compound  symmetry  system  theory  remark  result  experiment
ordered Sc0.6In0.4N  R-3m  Cd substitutional on In, 1-in-6 replacement  r²SCAN  -  computed widest gap in the density of states around E_F 1.664 eV; computed occupied-unoccupied gap 0.000 eV  -
GaAlN2  R3m  Pb substituting for Al, 1 in 7  r²SCAN  -  total magnetic moment per cell 0.988 μB; largest local spin magnetic moment μ_spin 0.123 μB  -
L10 NiFe  P4/mmm  -  r²SCAN  -  magnetic moment per atom 1.74 μB per atom  NiFe (alloy, Fm-3m): saturation moment per atom 1.64 μB (magnetic induction)
CoPtGeSi(100) surface  Pmn21  7.0 Å thick film  r²SCAN  -  workfunction 4.81 eV  -
KCrP2S7  C2  As substitutional on S (site 4 of 4), x_As = 7.14%  r²SCAN  -  total magnetic moment per cell 5 μB; largest local spin magnetic moment μ_spin 2.709 μB  -
BaMg2Bi2  P-3m1  La substitutional on Ba, 1-in-6 replacement  PBE  -  unit-cell edge length a 4.931 Å; c-axis length 8.159 Å; average bond length at the dopant site (6 nearest neighbors) 3.434 Å; relative variation of the volume per atom -1.147 %  -
HfCoNiSi2(100) surface  I-4m2  7.5 Å thick film  RPBE  doubtful: it includes the strain energy of another functional's geometry  surface formation energy 2.14 J/m^2  -
NiZrP2(100) surface  P4/nmm  7.2 Å thick film  LDA  doubtful: it includes the strain energy of another functional's geometry  surface formation energy 1.93 J/m^2  -